Calculated properties

formula, symmetry, case, method, remark, result, experimental value
SbS, Pbcn, -, r2SCAN+D4, -, shear modulus 16 GPa; Young's modulus 38 GPa, -
V5Al2C3, R-3m, point defect Cu_i, DFT (r2SCAN), -, binding energy of one added Cu atom -2.16 eV; volume that one added Cu atom takes up 11.3 Å³; change of the cell's net moment with one Cu atom added 0.00 μB, -
post-perovskite MgGeO3, -, point defect Cl_i, "r2SCAN, against HSE06's band edges", -, "defect's donor level, below the conduction-band bottom 0.41 eV; defect's acceptor level, above the valence-band top 4.32 eV; defect's deepest level, from the nearer band edge 1.26 eV", -
eta-carbide-type Zr4Pd2O, -, -, r2SCAN+rVV10, the magnetic order is undecided, largest atomic moment 0.09 μB; magnetisation 0.08 T; size of the spin polarisation at Fermi level 43 %; lead of parallel spins over the best other order 1 meV per magnetic atom, -
BeSiAsP, Cc, -, r2SCANh, -, calculated least direct gap 1.80 eV; calculated band gap with spin-orbit coupling 1.75 eV; density 3.36 g/cm³; energy above competing phases 4 meV/atom, -
Y31NbAg32, Im-3m, -, DFT (LDA), -, formation energy -0.33 eV/atom, -
LaPd6As4, P-6m2, temperature: 1200, "PET-MAD, by classical dynamics", -, mean linear thermal expansion from 300 K to 1200 K in dynamics under a universal potential 22.0 10⁻⁶/K, -
Hf4Co2In5 (1 0 0) surface, Pbam, -, the study of adsorption in HSE06+D4 (starting from r2SCAN's structures), -, adsorption energy of O by HSE06+D4 -2.607 eV, -
Sr2Mn2O5, Pbam, -, r2SCAN+U+rVV10, -, largest atomic moment 3.17 μB; magnetisation 0.00 T; lead of parallel spins over the best other order -52 meV per magnetic atom, "ordered moment 3.44 μB (for Mn, at 20 K, by neutron diffraction, on a powder)"
V3GeC, Cmcm, -, DFT (r2SCAN), -, shear modulus 106 GPa; Young's modulus 272 GPa, -
W3TeO12, P1, point defect V_Te^{0}, r2SCAN+rVV10, -, change of the net moment by a vacancy 0.00 μB, -
VSi7As8S8 (0 1 -1) surface, P1, -, r2SCAN+rVV10, -, surface energy 0.14 J/m2, -
MgV4O10, P-1, -, r2SCAN+U, -, largest atomic moment 0.67 μB; magnetisation 0.00 T; lead of parallel spins over the best other order -5 meV per magnetic atom, -
Ni13In9, C2/m, -, DFT (PBEsol), -, volume 14.3 Å³/atom, -
Sr2IrZn, R3m, element: H, rev-vdW-DF2, -, mean binding energy of H in the voids 0.52 eV; swelling on filling with H 1.2 %; H atoms taken up per formula unit 1, -
TbNiGa4 (1 0 0) surface, Cmcm, without spin polarization, DFT (r2SCAN), -, work function 4.21 eV, -
MoSeS, P-3m1, -, "the RPA on parting layers (on PBEsol's orbitals, with r2SCAN+D4's spacing and relaxation)", -, exfoliation energy by the RPA 21.0 meV/Å², -
MgCdZn2O4, I-42m, point defect V_Zn^{0}, r2SCAN+rVV10, -, change of the net moment by a vacancy 1.99 μB, -
Sc2(CN2)3, R-3c, point defect Mg_i, DFT (r2SCAN), "with one Sc atom pushed out of its site, with the framework broken", binding energy of one added Mg atom -0.75 eV, -
TaMnPt2, I4/mmm, (112) surface, DFT (r2SCAN), -, adsorption energy of CO by r2SCAN -1.53 eV; adsorption energy of C by r2SCAN 2.36 eV; adsorption energy of C less that of CO by r2SCAN 3.89 eV, -
ordered Sc3Se0.5S1.5, P21/m, -, DFT (r2SCAN), the magnetic order is undecided, net magnetic moment 0.07 μB/atom, -
ordered Hg0.6Cd0.4, Fdd2, -, r2SCAN+rVV10, -, formation energy 0.01 eV/atom, -
CeAu2Al2 (1 1 2) surface, P4/nmm, -, DFT (r2SCAN), -, work function 3.87 eV, -
NiSeO4, Cmcm, -, r2SCAN+U, -, formation energy -0.99 eV/atom, -